AuCu3 [I4/mmm], neutral Au vacancy, 32-atom cell by GGA-PBEsol → density of states within about 0.4 eV of the Fermi level 0.308 states/eV per atom
Nb₂WMo [F4̄3m], neutral antisite Nb on the Mo sublattice (Nb_Mo), periodic cell with 32 atoms by r²SCAN → density of states within about 0.4 eV of the Fermi level 0.692 states/eV per atom
TiAu₂ [I4/mmm], Rh substitutional on Ti (Rh_Ti), substituted fraction x = 1/9 by GGA-PBEsol → density of states within about 0.4 eV of the Fermi level 0.750 states/eV per atom, spin polarisation near the Fermi level 8.89 %, largest spin moment on one atom 0.292 μB
ScFe₄Al₈ [I4/mmm] by r²SCAN → density of states within about 0.4 eV of the Fermi level 0.469 states/eV per atom, spin polarisation near the Fermi level -35.04 %, largest spin moment on one atom 1.956 μB; vs measured: ordered moment = 1.19 μB (single crystal, for Fe, 8 K, single-crystal neutron diffraction)
Heusler FeCo₂Ge, Zn substitutional on Fe (Zn_Fe), substituted fraction x = 1/8 by LDA → density of states within about 0.4 eV of the Fermi level 1.157 states/eV per atom, spin polarisation near the Fermi level -62.08 %, net spin moment of the cell 37.61 μB, largest spin moment on one atom 2.709 μB
NbRu₄CuAl₄ [Amm2], neutral antisite Al on the Ru sublattice (Al_Ru) (next to 4 Al, 4 Nb and 6 Ru), periodic cell with 40 atoms by r2SCAN+SOC → density of states within about 0.4 eV of the Fermi level 0.333 states/eV per atom
Mg6RhIn2 [P31m], neutral In vacancy, 54-atom cell by vdW-DF2 → density of states within about 0.4 eV of the Fermi level 0.386 states/eV per atom
Pt7Cu [Fm-3m], Na substituting for Cu, 1 in 4 by HSE06 → density of states within about 0.4 eV of the Fermi level 0.849 states/eV per atom